First-principles data

compound & symmetry & case & method & remark & result & experiment \\
\hline
GaIn3Se3S & - & two-dimensional structure, biaxial strain ε_∥ = +0.75% & PBEsol & - & electron affinity 4.54 eV & - \\
alpha-AlF3 & - & - & GW (G₀W₀@PBE) & - & calculated smallest direct gap 12.54 eV & band gap 11.0 eV (approximate value) \\
alpha-Zr & P63/mmc & - & revPBE & - & volume 23.7 Å³/atom & volume 23.28 Å³/atom (diffraction) \\
Ag2ZnGeH8 & P3m1 & - & PBE & - & volume 15.1 Å³/atom & - \\
iridium oxide (IrO2) & - & two-dimensional structure & PBEsol & - & work function 6.28 eV & - \\
BiSbTe3 & - & two-dimensional structure & MACE-MPA-0+D3(BJ) (machine-learned potential) & without LO-TO splitting & top optical phonon 182 cm-1 & - \\
barium calcium manganese oxide (Ba2CaMn3O9) & Cmm2 & - & PBE+U & - & net moment 0.61 μB/atom & - \\
hafnium zirconium tantalum oxide (HfZr2TaO8) & C222 & - & PBEsol & doubtful & density of states within about 0.4 eV of the Fermi level 0.297 states/eV per atom & - \\
PtCu2Al3 intermetallic & Fmm2 & - & LDA & - & density of states within about 0.2 eV of the Fermi level 0.355 states/eV per atom & - \\
half-Heusler SnNiTi & - & +1.5% equibiaxial strain in (001) & rev-vdW-DF2 & - & volume 18.0 Å³/atom & unstrained SnNiTi (F-43m): volume 17.47 Å³/atom (diffraction) \\
cesium potassium chloride (CsKCl2) & Cmcm & - & SCAN & - & hole mass (harmonic mean over directions) 2.436 m_e & - \\
delafossite CuTaN2 & R-3m & -2% uniaxial strain along [1-100] & GLLB-SC & - & calculated band gap 1.59 eV & unstrained CuTaN2 (R-3m): optical gap 1.5 eV (powder, diffuse reflectance) \\